Simulation summary

PBE+D3(BJ) predicts that a 2D sheet of rhombohedral BiSbSeTe₂ (R3m, rhombohedral) (3 layers) (remark: doubtful) has an electron affinity of 4.44 eV.

r2SCAN meta-GGA gives In2BAlN4 (I-4) a calculated band gap of 1.80 eV.

DFT (PBE) gives a (001) slab of monoclinic GeSiO₄ (P2₁, monoclinic) (21.4 Å film) a mean distance to the nearest neighbour of 1.660 Å, a distance between the film's outermost nuclei of 21.09 Å and a shortest distance between two atoms of 1.623 Å.

PBE+D3 predicts that a (010) slab of monoclinic BaSeS (Cc, monoclinic) (9.9 Å film) has an ionization potential of 4.40 eV.

PET-OMat-S+D3(BJ) (machine-learned potential) predicts that a 2D sheet of rhombohedral Sb₂Te₃ (R3̄m, rhombohedral) (2 layers) has a cleavage energy of 0.39 J/m2.

HSE06 hybrid DFT gives the (001) surface of rock-salt RbF (Fm-3m) (11.5 Å film) an ionization potential of 7.06 eV.

SevenNet-0 (machine-learned potential) gives titanium-site tin (SnTi) in monoclinic ZrTiSe₃Te (Pm, monoclinic) (1 in 4) (remark: doubtful: it includes the strain energy of another functional's geometry) a substitution energy of 2.07 eV.

DFT (PBE) gives monoclinic Ag₂As₂S₃TeSe₂ (Cm, monoclinic) a formation energy of 0.01 eV/atom.

PBEsol+D3(BJ) gives Hg substituting for Al in AlAs (Cmc21) (under -1% of biaxial strain in the (10-10) plane, 1 in 16) a calculated widest gap near the Fermi level of 1.319 eV and a calculated gap between filled and empty levels of 0.000 eV. In experiments on undoped AlAs (F-43m), the band gap is 2.16 eV.

DFT (PBEsol) gives a (112̄0) slab of hexagonal V₂STe₂ (P6̄m2, hexagonal) (3.8 Å film) a density of states within about 0.2 eV of the Fermi level of 0.875 states/eV per atom, a spin polarisation near the Fermi level of 99.99 % and a largest spin moment on one atom of 2.263 μB.

PBE+D3(BJ) gives a 2D sheet of black As (1 layer) an ionization potential of 4.13 eV.

r2SCAN meta-GGA gives a neutral vacancy on the titanium sublattice (VTi) in orthorhombic HfZrTi₂O₈ (C222, orthorhombic) (36-atom cell, from the pure elements) (remark: doubtful: it includes the strain energy of another functional's geometry) a formation energy of 13.23 eV.

DFT (PBEsol) gives tetragonal SrCuZnGe₂ (I4̄m2, tetragonal) a calculated band gap of 0.00 eV.

PET-OMAD-S (machine-learned potential) gives orthorhombic Mo₂WSn₆ (C222, orthorhombic) a bulk modulus of 138 GPa.

r2SCAN meta-GGA gives a neutral vacancy on the iron sublattice (VFe) (site 6 of 6) in monoclinic Fe₉CoPt₂ (P2/m, monoclinic) (24-atom cell, from the pure elements) a formation energy of 1.56 eV.

DFT (PBE) predicts that a (0001) slab of corundum-type Ti₂O₃ (6.9 Å film) has a density of states within about 0.2 eV of the Fermi level of 1.225 states/eV per atom.

DFT (PBE) predicts that a substitutional antimony dopant (SbP) in a sheet of P (under +0.8% of biaxial strain in its plane, 6.25% Sb) (remark: doubtful) has an electron affinity of 3.99 eV.

PBEsol+D3 gives antimony-site tin (SnSb) (site 2 of 2) in a sheet of Bi₂Sb₂SeSTe₄ (1 in 4) (remark: doubtful) a net spin moment of the cell of 0.477 μB and a largest spin moment on one atom of 0.058 μB.

DFT (PBEsol) predicts that a (101̄0) surface slab of LiCl (about 14 Å thick) has an ionization potential of 7.48 eV.

DFT (PBEsol) gives a neutral Si-on-Sn antisite in SnSi3 (P-3m1) (32-atom cell) a mean outward shift of the defect site's first shell of neighbours of -0.158 Å and a largest shift of a host atom of 0.188 Å.

r2SCAN meta-GGA predicts that a (010) slab of orthorhombic MgCdHgTe₃ (Imm2, orthorhombic) (6.9 Å film) has an electron affinity of 3.79 eV.

HSE06@PBE gives Lu3InAl4O12 (R3) a calculated band gap of 5.02 eV.

PBE+D3 predicts that a 2D sheet of monoclinic Sb₄SSeTe₄ (Pm, monoclinic) (2 layers) has a calculated smallest direct gap of 0.440 eV.

DFT-LDA predicts that the (110) surface of MnFePtCo (P4mm) (8.2 Å film) has a magnetic moment of 2.17 μB/atom.

DFT-LDA predicts that the (010) surface of In2AlPAs2 (Cm) (4.1 Å film) has an ionization potential of 5.54 eV.

optB86b-vdW gives a (110) slab of B2 RhAl (Pm3̄m, cubic) (4.2 Å film) a density of states within about 0.2 eV of the Fermi level of 0.582 states/eV per atom.

SevenNet-0 (machine-learned potential) predicts that PtCuAl (Ima2) (remark: doubtful: it relaxed to a cell whose proportions differ from the given one's by over 8%) has a formation energy of -0.51 eV/atom.

DFT (PBE) gives a (112̄0) slab of trigonal GaAlAsSb (P3m1, trigonal) (4.1 Å film) a calculated band gap of 1.60 eV.

DFT (PBE) gives a (101̄0) slab of wurtzite CdO (P6₃mc, hexagonal) (6.2 Å film) an ionization potential of 5.84 eV.

DFT (PBEsol) predicts that neutral antisite cobalt on the titanium sublattice (CoTi) in tetragonal TiCo₂Al (P4/mmm, tetragonal) (32-atom cell) has a mean outward shift of the defect site's first shell of neighbours of -0.018 Å and a largest shift of a host atom of 0.101 Å.

r2SCAN meta-GGA gives orthorhombic CdMg₃Se₂Te₂ (Cmm2, orthorhombic) (remark: doubtful: it includes the strain energy of another functional's geometry) a formation energy of -1.09 eV/atom.

DFT (PBE) gives silver-site lead (PbAg) (site 2 of 3) in monoclinic Ag₃Cu₅O₄ (P2/m, monoclinic) (1 in 6) a mean distance from the doped site to its 2 nearest neighbours of 2.444 Å and a change in volume per atom of 3.047 %.